Computed values

Cs4 Hg1 P2 (space group R-3m, No. 166) was studied in GAM, where its direction-averaged hole mass m_h (harmonic mean) equals 1.443 m₀, its G_VRH equals 5.08 GPa, its aggregate Young's modulus Y (VRH) equals 13.34 GPa, its C11 equals 19.41 GPa and its C12 equals 8.83 GPa. Within HSE06 hybrid DFT, Sc3Pt2Al (space group Immm) is found to have a mean atomic volume of 19 Å³ per atom. Ga1 Pd1 Y2 (space group Amm2, No. 38) was studied in GGA-PBEsol, where its electron-phonon resistivity at 300 K equals 107 micro-ohm cm. As2 Cu1 Hf1 (space group R-3m, No. 166) was studied in SevenNet-l3i5 (machine-learned potential) (remark: doubtful: it relaxed to a cell whose proportions differ from the given one's by over 8%), where its lowest optical-branch frequency at the BZ center (negative for an imaginary mode) equals 83.63 cm^-1. Within SOGGA11, SnGeSiO6 (space group P312) is found to have a mean atomic volume of 10 Å³ per atom. Cl5 K2 O1 W1 (space group I4mm, No. 107) (in the unit cell of Rb2WOCl5) was studied in v2-sregTM, where its DOS within ~0.2 eV of E_F equals 0.444 states/eV per atom. Within r2SCAN+rVV10, ordered PbS0.6Se0.4 (space group R-3m, No. 166) (uniaxial [0001] strain of -4.5%) is found to have a mean atomic volume of 27 Å³ per atom. Al2 As2 In1 Sb1 (space group P3m1, No. 156) was studied in DFT-LDA, where its v_t (polycrystal) equals 2.634 km s⁻¹ and its Debye temperature Θ_D from the average sound velocity equals 295.3 K. Ti2Ag (space group I4/mmm) was studied in HSE06 hybrid DFT, where its ΔE_f equals 0.0 eV atom⁻¹. Experiment gives it a formation enthalpy of -6.901 kJ/mol (powder, direct synthesis calorimetry). Mg2Hg2Se3Te (space group R3m) (+1% biaxial strain in the (11-20) plane) was studied in r2SCAN meta-GGA, where its calculated direct band gap equals 0.328 eV. Within GGA-PBEsol, Ga5 Hf1 Y2 (space group I4mm, No. 107) is found to have a DOS within ~0.2 eV of E_F of 0.490 states/eV per atom, a G_VRH of 37.08 GPa, an aggregate Young's modulus Y (VRH) of 97.47 GPa, a C11 of 140.8 GPa, a C12 of 60.78 GPa and a C13 of 58.12 GPa. Al1 As3 In3 Sb1 (space group Pmm2, No. 25) was studied in MS2 (remark: doubtful: it includes the strain energy of another functional's geometry), where its ΔE_f equals -0.2 eV atom⁻¹. Pd1 Si2 Zr2 (space group C2/m, No. 12) was studied in r2SCAN meta-GGA, where its D_calc equals 6.746 g/cm³, its average nearest-neighbor distance ⟨d_NN⟩ equals 2.557 Å and its average nearest-neighbor distance around Pd (CN = 4) equals 2.435 Å. Within vdW-DF-cx, Ca1 Cl4 Rb2 (space group I4/mmm, No. 139) is found to have a calculated bandgap energy of 5.1 eV. Within HSE06+D3(BJ), ordered In0.5Ga0.5S (space group R3m, No. 160) (uniaxial [0001] strain of -0.5%) is found to have a lowest optical-branch frequency at the BZ center (negative for an imaginary mode) of 26.91 cm^-1. Ba4 Hf3 O10 (space group I4/mmm, No. 139) (at 4 GPa) was studied in r2SCAN meta-GGA, where its static relative permittivity equals 28.